hexagonal SnAl2SiO6 (P-6m2, No. 187), at 3 GPa | DFT-PBE | V/N: 11.2 Å^3/atom
monoclinic In2GaSbAs2 (Cm, No. 8) | PET-OMat-S (machine-learned potential) | ΘD (elastic): 233.9 K
HfLu (P-6m2) | DFT-PBE | V/N: 25.2 Å^3/atom
CoPtPdNi (Pm), +1% biaxial strain in the (001) plane, other dimensions held | DFT-PBEsol | mean distance to the closest neighbouring atom: 2.598 Å | minimum first-shell distance around Ni: 2.589 Å | d_max from Ni to its first coordination shell: 2.785 Å
hexagonal GaAs (P63/mmc, No. 194) | PET-OMat-S (machine-learned potential) | K0: 74 GPa [measured: GaAs (F-43m): bulk modulus 75.3 GPa (298 K, adiabatic)]
CdSnO2 (P4mm) | DFT (LDA) | V/N: 16.0 Å^3/atom
monoclinic ZrWO5 (Pm, No. 6) | PBE0@PBE | calculated electronic band gap: 3.02 eV
MgB12C2 (R-3m) | DFT-PBEsol (remark: doubtful) | c lattice constant: 12.81 Å | mean Mg-site bond distance (CN = 2): 1.937 Å
tetragonal SnCdSeTe (P4/mmm, No. 123) | DFT-PBE | density of states within about 0.2 eV of the Fermi energy: 0.187 states/eV per atom | mean Fermi velocity ⟨vF⟩: 6.947 10⁵ m/s
zinc blende InAs (F-43m, No. 216), +2% uniaxial strain along [111] | PET-MAD-S 1.6+D3(BJ) (machine-learned potential) | V/N: 28.3 Å^3/atom [measured: unstrained InAs (F-43m): volume 27.79 Å³/atom (diffraction)]
tetragonal Mn6NiAlC2 (P4/mmm, No. 123) | DFT (r2SCAN) | magnetic moment: 1.93 μ_B/atom
Ta2Nb2VC5 (Imm2) | DFT-PBE | volumetric mass density: 10.07 g/cc | mean distance to the closest neighbouring atom: 2.190 Å | lattice constant a: 3.132 Å | unit-cell parameter b: 4.439 Å | c lattice constant: 15.63 Å | mean V-site bond distance (CN = 6): 2.183 Å
trigonal Pb3HfZr2Se9 (P3m1, No. 156) | optB88-vdW | calculated minimum direct energy gap: 0.389 eV
hexagonal BaLa3Sb3S (P-6m2, No. 187) | DFT-PBE | formation enthalpy: -1.24 eV/atom
orthorhombic NiAl5 (Amm2, No. 38) | DFT (LDA) | calculated electronic band gap: 0.00 eV
Ge3Si3N8 (R-3m), +0.5% biaxial strain in the (0001) plane | DFT-PBE | calculated minimum direct energy gap: 1.656 eV